Simulation summary

Compound; Symmetry; Method; Volume [Å³ per atom]; experiment
BiAgOS; P4/nmm, #129; r2SCAN; 17.9; -
Mo15YC8; P1, #1; r2SCAN; 12.8; -
BiAlNb6; I4/mmm, #139; r2SCAN; 19.9; -
Nb2O7C; P-1, #2; r2SCAN; 12.8; -
cubic OsBaO3; -; PBEsol; 12.7; -
Ca5Si2IF; I4/mcm, #140; r2SCAN; 27.3; -
strontium sulphate; I41/amd, #141; HSE06; 14.2; SrSO4 (Pnma): volume = 12.83 Å³/atom (diffraction)
Mo15HfC8; P1, #1; r2SCAN; 12.6; -